Computed values

## tetragonal YGaAlN3 [I4mm]
PBEsol results
remark: doubtful
hole mass (harmonic mean over directions): 0.276 m_e

## MoSSe [P63mc], +1.6% uniaxial strain along [1-100]
PET-OMat-S+D3(BJ) (machine-learned potential) results
energy relative to the unstrained cell: 2.509 meV/atom
uniaxial stress, positive in tension: 2.722 GPa

## Cs2AuSbBr6 [P4/mmm]
PBE+D3(BJ) results
calculated band gap: 0.0 eV

## cubic ScF3 [Pm-3m]
r2SCAN results
energy of formation: -4.3 eV/atom
measured: formation enthalpy -389.4 kcal/mol (298 K)

## TaNbVN3 [Pm], +2.4% biaxial strain in the (100) plane
PBE results
volume: 11 Å³/atom

## tetragonal InAl2P2As [I-4m2]
GFN1-xTB (tight binding) results
elastic constant C44: 37.84 GPa

## monoclinic AgCu2Al3O6 [C2/m], -1% equibiaxial strain in (001)
PBEsol results
volume: 10 Å³/atom

## rhombohedral BiSbTe3 [R3m]
MACE-MPA-0+D3(BJ) (machine-learned potential) results
remark: without LO-TO splitting
top optical phonon: 170 cm-1
measured: BiSbTe3 (alloy, R-3m): highest zone-centre phonon 155.5 cm⁻¹ (Raman)

## trigonal ordered Cd0.5Zn0.5Te [P3m1]
revPBE results
hole mass (harmonic mean over directions): 0.239 m_e

## hcp Cu, uniaxial strain ε = +3% along [11-20]
EAM (force field) results
volume: 12 Å³/atom
measured: unstrained Cu (Fm-3m): volume 11.60 Å³/atom (diffraction)

## tetragonal TiMoRu2N2 [P4mm]
LDA results
energy of formation: -0.1 eV/atom

## Pb2HfTiO6 [Pmm2], +2% uniaxial strain along [010]
PBEsol results
lattice constant a: 4.001 Å
lattice constant b: 8.094 Å
lattice constant c: 4.143 Å
density: 9.119 g/cm³
mean distance to the nearest neighbour: 2.049 Å
shortest distance from Ti to its first shell of neighbours: 1.774 Å